Crystal; Symmetry; Case; Method; Remark; Result; experimental value
the gas-phase dissociative electron attachment e⁻ + AlMe2(OSiH3) → AlMe2⁻ + SiH3O; -; -; r²SCAN-D4//ωB97X-D3(BJ); not checked against measurements; thermochemical reaction threshold ΔE(0 K) 4.92 eV; -
gas-phase ion-pair formation e⁻ + Zr(MeCp)2Me(OMe) → Zr(MeCp)Me(OMe)⁺ + MeCp⁻ + e⁻; -; -; ωB97M-V//ωB97X-D3(BJ); not checked against measurements; thermochemical reaction threshold ΔE(0 K) 8.11 eV; -
amorphous In-Ga-Zn oxide (In:Ga:Zn = 5:1:6); -; "O atom (bonded to 1 In and 3 Zn; 2.74 Å from the defect) at interstitial H (charge -1; as a hydroxyl; nearest metals Zn at 2.4 Å, Zn at 2.5 Å, Zn at 2.5 Å, Ga at 2.7 Å and In at 2.8 Å)"; DFT-r2SCAN; "such values missed their lab check; a learned potential made the glass; it may ionize in a larger cell; metals trap two of the electrons, and in HSE06 such forms are almost never as stable as charge +1; includes a lasting rearrangement of the glass"; "NQCC C_Q for ¹⁷O -2.17 MHz; asymmetry η_Q of the quadrupole coupling tensor 0.77"; -
InP(110) clean surface; -; reaction Si (adatom) + In (top layer) → Si (top layer) + In (adatom) (incorporation of an adatom), lateral cell area of 1.47 nm²; r²SCAN+rVV10; -; "average bond length between the Si adatom and the host atoms 2.51 Å; mean silicon–host bond length with silicon in the outermost layer 2.42 Å"; -
bare Mo(110); -; "tricarbonyl(trimethylenemethane)ruthenium adsorbed on a full inhibitor layer of trimethoxy(propyl)silane (bound by Si(nPr)(OMe)3 → SiC5H13O2* + CH2O* + ½ H2; 2.0 per nm²), less one molecule per cell,, 1.54 nm² cell"; r²SCAN+rVV10; "not checked against measurements; the adsorbed molecule has taken so much charge that it has all but reacted"; E_ads of the molecule (negative = bound) -5.48 eV; -
a-InGaZnO (In:Ga:Zn = 1:2:1); -; "Zn atom (with a share of the trapped electrons; neighbours O at 1.95, 1.99 and 2.07 Å; nearest metal In at 2.67 Å; 1.75 Å from the defect) at an O vacancy holding one H (charge -1; as H on metal; the missing O was bonded to 3 Ga; nearest metals In at 1.6 Å, Zn at 1.7 Å, In at 2.6 Å, Ga at 2.7 Å and Zn at 3.9 Å)"; DFT-r2SCAN; "a learned potential made the glass; metals trap two of the electrons, and in HSE06 such forms are almost never as stable as charge +1"; s-electron gain inside the atomic sphere vs. the same atom with no defect 0.05; -
cleavage of the Si–N bond of the silicon nitride cluster model Si(NH₂)₃-NHSiF₃ by HF in aqueous solution; -; 3 additional explicit H₂O, etchant at 1 mol L⁻¹, associative reaction path; r²SCAN-D4/SMD//B3LYP-D4; "this method missed its lab check; the change with temperature is unreliable; probably overstates the barrier, as another protonated group would leave first; ωB97M-V's Si-N barriers are far below those from measured etch rates"; log10 k (Eyring, per bond, k in s⁻¹, 80 °C, 1 M etchant) 0.7; -
clean Si(100)-p(2×2) surface with asymmetric dimers; -; "Cl atom (bonded to Si of the surface; one of 2 alike) of reacted MoOCl4 (split into Cl2MoO (on Si) and 2 × Cl (on Si)), surface coverage 0.85 nm⁻²"; r²SCAN on r²SCAN+rVV10 geometries; other products may be lower; "atoms-in-molecules (AIM) charge on Cl in the ground state -0.75 e; Bader charge of Cl with the core hole (hole charge included) -0.03 e; adsorbate Bader electron gain in the core-hole state (overstates charge transfer) 0.19; initial-state Cl 2p3/2 CLS range over like atoms (max − min) 0.17 eV"; -
RhHg₂; P4/mmm, tetragonal; -; DFT-PBEsol; -; "unit-cell parameter a 4.562 Å; unit-cell edge length c 2.988 Å"; a = 4.551, c = 2.998 Å (diffraction)
β-Si₃N₄(0001) covered with OH (6.0 nm⁻²) and NH (6.0 nm⁻²); -; recoil ejection of NH from the surface, one run with NH recoiling as a unit at an initial 11.47 eV along the outward normal, bound to the surface by 2 N–Si bonds, its N starting 1.35 Å below the uppermost atom, 1.50 nm² supercell at 0 K; r²SCAN molecular dynamics; -; "force pulling the NH fragment back toward the surface at 4.56 fs 5.79 eV/Å; force pulling the NH fragment back toward the surface at 9.79 fs 5.79 eV/Å; force pulling the NH fragment back toward the surface at 16.07 fs 3.82 eV/Å; force pulling the NH fragment back toward the surface at 22.98 fs 2.61 eV/Å; force pulling the NH fragment back toward the surface at 33.28 fs 1.35 eV/Å; force pulling the NH fragment back toward the surface at 45.3 fs 0.67 eV/Å"; -
gas-phase reaction Al(OMe)3 + H2S → Al(OMe)2(SH) + MeOH; -; -; transition-state theory on ωB97M-V//PBE0-D3(BJ); "not checked against measurements; the saddle lies below the separated products; the reactants first form a complex; the barrier from the reactants' complex may be much higher"; "base-10 logarithm of the per-molecule reaction rate in s⁻¹ at 200 °C and p(co-reactant) = 100 Pa 4.2; base-10 logarithm of the per-molecule reaction rate in s⁻¹ at 300 °C and p(co-reactant) = 100 Pa 3.9; base-10 logarithm of the per-molecule reaction rate in s⁻¹ at 400 °C and p(co-reactant) = 100 Pa 3.7"; -
silicon atom replacing aluminum at the Σ3 [11̄0](112) symmetric tilt grain boundary in NiAl of CsCl type; -; 1 solute atom per 0.80 nm²; DFT-r2SCAN; not checked against measurements; "Rice-Wang change in work of separation per solute atom, solute at its most stable site on either fracture surface (negative if embrittling) -0.36 eV; change in work of separation per area, solute in the most favourable surface site on either side of the fracture -0.07 J/m2; free surface segregation energy E_seg (bulk NiAl substitutional reference, solute in its lowest-energy site on either fracture surface, exothermic negative) -0.45 eV"; -
4H-SiC; P63mc; Hf on C's site, 4H polytype, hexagonal (h) C site, charge +2, Hf relaxed off the site, like an interstitial beside a vacancy; r²SCAN + T-matrix; "not checked against measurements; the defect's scattering is probably a little low; a weak resonance can come from the cell's size"; ν_res for phonon scattering 3.4 THz; -
a-InGaZnO (In:Ga:Zn = 4:2:3); -; "In atom (bonded to 6 O; 3.80 Å from the defect) at an O vacancy (charge 0; the missing O was bonded to 3 In and 1 Zn; nearest metals In at 1.7 Å, In at 2.1 Å, Zn at 2.4 Å, In at 2.7 Å and Zn at 3.1 Å)"; DFT-r2SCAN; "such values missed their lab check, which had only other elements; a learned potential made the glass; it may ionize in a larger cell"; "quadrupole coupling constant C_Q of ¹¹⁵In -122 MHz; asymmetry η_Q of the quadrupole coupling tensor 0.40"; -
substitutional Zr_Hf defect at the (010) 180° domain wall of Pca2_1 Hf₀.₅Zr₀.₅O₂; -; with the tetragonal pattern kept and the polar layers in register, cations ordered in planes that alternate along c, at -2% biaxial strain across the polar axis, charge 0, defect at (0, 0, 0) of the non-polar parent's cell, one defect per 53 Å² of wall, wall moving with oxygen staying in its cation tetrahedron; LDA on r²SCAN+rVV10 geometries; "not checked against measurements; corrected for a drift in the clean cell's energy"; "energy barrier for the DW to step through the point defect, easy direction of motion 0.203 eV; domain-wall step barrier through the defect, harder direction 0.257 eV; E_a for domain-wall motion past the defect (overall, easy direction) 0.284 eV; largest overall uphill energy for the domain wall to get past the defect, harder of the two directions 0.304 eV"; -
gas-phase dissociation SnEt2Cl⁻ → SnEt2⁻ + Cl; -; -; ωB97M-V//ωB97X-D3(BJ); not checked against measurements; dissociation energy at 0 K 4.60 eV; -